Simulation summary

With PET-OMat-S (machine-learned potential), we obtain for TaBGe2 [R3m] (remark: without LO-TO splitting) a highest-frequency Γ mode without LO–TO splitting of 702 cm^-1. With DFT-PBE, we obtain for IrTiO4 [Cmmm] a density of states within about 0.2 eV of the Fermi energy of 0.376 states/eV per atom. With DFT-r2SCAN, we obtain for Ag2CdHgAs2S6 [P1] a ΔE_f of -0.29 eV atom⁻¹. With r2SCAN+D4, we obtain for In3As2Sb [P1] (+2.25% biaxial strain in the (010) plane) a theoretical VBM–CBM gap of 0.00 eV. Calculations on SnSi7 [P-4m2] (on the lattice of GeSi7) with PET-OMat-S (machine-learned potential) yield an isotropic shear modulus μ (Hill approximation) of 49.36 GPa, an isotropic Young's modulus in the Voigt–Reuss–Hill (VRH) scheme of 127.1 GPa, an elastic stiffness c11 of 174.3 GPa, an elastic stiffness c12 of 49.89 GPa, an elastic stiffness c13 of 75.60 GPa and an elastic stiffness c33 of 144.8 GPa. With DFT-PBE, we obtain for InSc2N3 [P-3m1] (remark: without LO-TO splitting) a highest-frequency Γ mode without LO–TO splitting of 605 cm^-1. With DFT-PBE, we obtain for Ni3Ge3Si4 [Im-3m] a total magnetic moment per atom of 0.00 Bohr magnetons per atom. Calculations on In2Ca2O5 [Ima2] (-1% biaxial strain in the (001) plane) with DFT-PBE yield an effective mass of electrons of 0.33 m_0. With DFT-PBEsol, we obtain for InScYN3 [Imm2] a cell length a of 3.310 Å, a unit-cell edge length b of 4.694 Å, a c of 9.823 Å, a calculated density of 6.325 g/cm³, a mean nearest-neighbour distance of 2.286 Å and a shortest center-to-vertex distance in the N coordination polyhedron of 2.245 Å. Calculations on MgCoO2 [Pmn21] with rigid-ion Morse (force field) (remark: not the ground state) yield an atomic volume of 12.0 Å3/atom. With revPBE+D3(BJ), we obtain for SrFCl [P4/nmm] a ΔE_f of -3.54 eV atom⁻¹. Experimentally, Au (Fm-3m) has a volume of 16.88 Å³/atom (293 K, diffraction). With AM05, we obtain for gold an atomic volume of 17.2 Å3/atom.